Simulation summary

tetragonal Sr₂Pd₂Ag in P4/mbm, (1 0 0) slab, 7.4 Å thick layer
functional: r2SCAN meta-GGA
calculated band-gap energy: 0.00 eV

monoclinic TiNbSi₄ in C2/m, (1 0 0) slab, 13.6 Å thick layer
functional: HSE12s
workfunction: 4.27 eV

trigonal KAgZrF₆ in P312
functional: r2SCAN meta-GGA
remark: doubtful: it includes the strain energy of another functional's geometry
formation energy: -3.20 eV per atom

TlGeI3 in Pnma, Mg substituting for Tl, 1 in 8
functional: MACE-MPA-0 (machine-learned potential)
substitution energy E_sub: -0.65 eV

rhombohedral LaAgSeTe in R-3m, (11-20) slab, 9.5 Å thick layer
functional: HISS
calculated band-gap energy: 2.62 eV

WCr2 in P63/mmc
functional: HSE06 hybrid DFT
calculated band-gap energy: 0.00 eV

Ba₃Pd₃Cu, film, in (001) orientation,, thickness ≈ 15 Å, indices referred to the ordered cell, Pt substituted for the outermost Pd
functional: HSEsol+SOC
workfunction: 2.39 eV

orthorhombic Ga₃AlSb₄ in C222₁, Pb substitutional on Al (Pb_Al), 1/4 substitution
functional: DFT (PBEsol)
remark: doubtful
substitution energy E_sub: 1.19 eV

In3GaPAs3 in P1, neutral As vacancy (next to 4 In), 32-atom cell, from the pure elements
functional: DFT (PBEsol)
formation energy: 2.13 eV

Sn2Ge5Se2Te5 in Cm, I substituting for Se (next to 6 Ge), 1 in 6
functional: r2SCAN meta-GGA
substitution energy E_sub: 0.93 eV

trigonal TiSn₄S₁₀ in P-3m1, neutral Ti interstitial (Tiᵢ), 45-atom cell, chemical potentials of the pure elements
functional: DFT-LDA
remark: doubtful: it includes the strain energy of another functional's geometry
formation energy: -2.04 eV

delafossite ScAgO₂
functional: BLYP
calculated band-gap energy: 2.28 eV
observed: optical gap 3.8 eV (powder, diffuse reflectance)

tetragonal silicon diselenide (SiSe₂) in P-4m2
functional: rSCAN
calculated smallest direct gap: 1.420 eV

TiNb2Mo3 in Amm2, (010) surface, 11.4 Å film
functional: DFT (PBEsol)
workfunction: 4.62 eV

monoclinic GaAl₃Sb₄ in Cc, Ge substitutional on Al (Ge_Al) (site 1 of 3), 1/12 substitution
functional: r2SCAN+D3(BJ)-ATM
calculated largest energy gap near the Fermi level: 0.609 eV
calculated HOMO-LUMO gap: 0.000 eV

hexagonal zirconium monoxide, Lu substitutional on Zr (Lu_Zr) (6-fold site), 1/18 substitution
functional: DFT (PBEsol)
substitution energy E_sub: -0.45 eV

trigonal ULa₂O₆ in P-3m1
functional: HSE06 hybrid DFT
unit-cell edge length a: 3.921 Å
c-axis lattice parameter: 9.689 Å
ρ: 7.876 g/cm³
average distance from each atom to its closest neighbor: 2.217 Å
shortest nearest-neighbor distance: 1.970 Å

tetragonal Ti₄NbCN₄ in I4/mmm, neutral N-site vacancy (V_N) (next to 6 Ti), 50-atom cell, chemical potentials of the pure elements
functional: DFT (PBEsol)
formation energy: 2.70 eV

hcp gold, (11-20) slab, 5.7 Å thick layer
functional: r2SCAN meta-GGA
workfunction: 5.09 eV
observed: Au (Fm-3m): work function 5.3 eV

orthorhombic lead(II) oxide (PbO) in Pnma, 2D form, 4-layer
functional: r2SCAN+rVV10
valence band maximum below the vacuum level: 4.79 eV

cubic iron (Fe) in Fm-3m, (0 0 1) slab, 6.8 Å thick layer
functional: DFT-LDA
remark: doubtful: it includes the strain energy of another functional's geometry
surface energy per unit area: 4.39 J/m^2
observed: Fe (Im-3m): mean surface energy 2 J/m² (rounded value)

monoclinic CsSnSb in C2/m, (1 1 0) slab, 8.4 Å thick layer
functional: r2SCAN meta-GGA
valence band maximum below the vacuum level: 3.68 eV

quadruple perovskite LuFe₄Cu₃O₁₂
functional: r2SCAN meta-GGA
remark: doubtful
density of states within about 0.4 eV of the Fermi energy: 0.220 states/eV per atom
spin polarization P close to the Fermi level: 23.39 %
maximum local spin moment: 3.455 Bohr magnetons

tetragonal La₂NiN₂ in I4/mmm, neutral Ni antisite on the N site (Ni_N), 25-atom cell, chemical potentials of the pure elements
functional: DFT (PBEsol)
formation energy: 4.27 eV